DFT results

crystal & symmetry & case & observed & theory & remark & volume [Å³ per atom] \\
\hline
BaO$_{6}$PbZr$_{2}$ & #25 & - & - & SevenNet-l3i5 (machine-learned potential) & - & 15 \\
Mg2ZnO3 & Immm & -2.4% biaxial strain in the (010) plane & - & PET-OMAD-S (machine-learned potential) & - & 9 \\
BiLi$_{2}$O$_{8}$V$_{3}$ & #15 & - & - & PBE+U & - & 13 \\
WReS3Te & P3m1 & - & - & PBE+D3(BJ) & - & 19 \\
rocksalt tin antimonide & - & - & volume = 28.79 Å³/atom (diffraction) & DFT-PBEsol & - & 28 \\
ordered Si$_{0.5}$Ge$_{0.25}$Sn$_{0.25}$ & #115 & -0.5% biaxial strain parallel to (110) & - & DFT (LDA) & - & 23 \\
Hf2Ti2VSi3 & Pm & -1.5% biaxial strain in the (010) plane & - & PET-OMat-S (machine-learned potential) & - & 16 \\
NiAs-type aluminium arsenide & - & - & AlAs (F-43m): volume = 22.67 Å³/atom (diffraction) & GFN1-xTB (tight binding) & doubtful: it relaxed to a cell whose proportions differ from the given one's by over 8% & 17 \\
HfO$_{8}$Sn$_{3}$ & #8 & - & - & DFT-PBEsol & - & 14 \\
As$_{4}$IKO$_{6}$ & #191 & - & volume = 18.35 Å³/atom (diffraction) & PET-OMat-S (machine-learned potential) & - & 20 \\
ordered Cd$_{0.75}$Hg$_{0.25}$Se & #215 & - & - & DFT (LDA) & - & 28 \\
C$_{3}$Hf$_{2}$Ta & #71 & - & - & DFT-PBE & - & 12 \\
spinel zinc indate & - & - & - & DFT-PBE & - & 13 \\
3C-SiC & F-43m & +1% biaxial strain in the (111) plane & unstrained SiC (F-43m): volume = 10.35 Å³/atom (diffraction) & rSCAN & - & 10 \\
BaCeNaO$_{6}$Sb & #216 & - & - & SevenNet-l3i5+D3(BJ) (machine-learned potential) & - & 15 \\
hexagonal boron nitride & - & +1.5% biaxial strain parallel to (0001) & unstrained BN (P63/mmc): volume = 9.04 Å³/atom (diffraction) & DFT (LDA) & - & 9 \\